PET-OMat-S (machine-learned potential) run on SnSi11 (C2) finished: G_VRH = 55.02 GPa, Hill Young's modulus EH = 134.5 GPa, νH = 0.222, HV (empirical estimate) = 8.307 GPa, longitudinal acoustic velocity (polycrystalline average) = 7.470 km s⁻¹, transverse wave speed cT in a polycrystalline solid = 4.465 km s⁻¹
DFT (LDA) run on Ti2NbS2Se4 (P3m1) (remark: doubtful: it includes the strain energy of another functional's geometry) finished: enthalpy of formation = -1.15 eV atom⁻¹
DFT-PBEsol run on RhCu3 (Cmme) finished: DOS within ~0.2 eV of EF = 0.712 states/eV per atom
revPBE run on Al3PAs2 (P3m1) finished: lowest optical-branch frequency at the BZ center (negative for an imaginary mode) = 70.62 1/cm
DFT (LDA) run on AgHgN (P-6m2) (remark: without LO-TO splitting) finished: highest-frequency Γ mode without LO–TO splitting = 628 1/cm
DFT-PBE run on Li4MnSb2 (I4/mcm) finished: enthalpy of formation = -0.07 eV atom⁻¹
DFT-PBEsol run on CdMg3S4 (P3m1) finished: me* = 0.25 m0
DFT (LDA) run on wurtzite GaAs finished: G_VRH = 45.39 GPa, Hill Young's modulus EH = 112.9 GPa, C11 = 140.2 GPa, C12 = 47.32 GPa, C13 = 30.72 GPa [expt.: GaAs (F-43m): shear modulus 46.6 GPa, Young's modulus 116 GPa]
DFT-PBE run on Ru3Ni2 (P4/mmm) (remark: doubtful) finished: enthalpy of formation = 0.16 eV atom⁻¹
DFT-PBE run on NiO, sheet, +1.6% uniaxial strain in its plane, at right angles to a shortest lattice vector finished: magnetic moment = 0.60 μB per atom
PW91 run on SiGe (P6_3mc), ε_biax = -1.5% in the (11-20) plane (remark: doubtful: the gap is so narrow that the bands may be crossed or inverted) finished: calculated smallest valence-to-conduction band gap at the same k-point = 0.180 eV
DFT (LDA) run on Y2Sc4InN7 (Cm), -0.75% axial strain in the [100] direction finished: calculated smallest valence-to-conduction band gap at the same k-point = 0.933 eV